Calculated properties

## NaCl-type mercury selenide, under 3 GPa
PET-OMat-S (machine-learned potential) results
average volume per atom: 23.3 A^3/atom
measured: HgSe (F-43m) at ambient pressure: volume 28.07 Å³/atom (diffraction)

## trigonal Ta2Re7 (P-3m1)
sX-LDA results
calculated bandgap energy: 0.00 eV

## cubic Co7Al (Fm-3m), ε_biax = +2.25% in the (001) plane, all other strains zero
AM05 results
DOS within ~0.2 eV of E_F: 1.427 states/eV per atom
spin polarization near the Fermi level: -61.18 %
maximum atom-resolved spin moment: 1.445 Bohr magnetons
energy relative to the unstrained structure: 14.70 meV atom⁻¹
direction-averaged in-plane stress σ_ip (positive for tension): 9.398 GPa

## trigonal Ga3Se2S (P3m1), +1.5% equibiaxial strain in (0001)
MS2 results
direction-averaged hole mass m_h (harmonic mean): 0.406 m₀

## pyrochlore calcium pyrotantalate, -1% equibiaxial strain in (001)
r2SCAN results
direction-averaged hole mass m_h (harmonic mean): 1.708 m₀
energy relative to the unstrained structure: 2.887 meV atom⁻¹
direction-averaged in-plane stress σ_ip (positive for tension): -3.297 GPa

## LaTlS2 (R-3m)
r2SCAN results
average volume per atom: 29.4 A^3/atom

## tetragonal LaZrPd6 (P4/mmm)
MACE-MPA-0 (machine-learned potential) results
second-order elastic constant C44: 60.74 GPa
isotropic Poisson ratio (VRH): 0.322
longitudinal acoustic velocity (polycrystalline average): 4.745 km/s
transverse wave speed c_T in a polycrystalline solid: 2.432 km/s
Debye characteristic temperature from elastic data: 311.1 K

## orthorhombic CdHgSSe (Ima2), +3% equibiaxial strain in (001)
PBEsol results
energy relative to the unstrained structure: 5.646 meV atom⁻¹
direction-averaged in-plane stress σ_ip (positive for tension): 1.149 GPa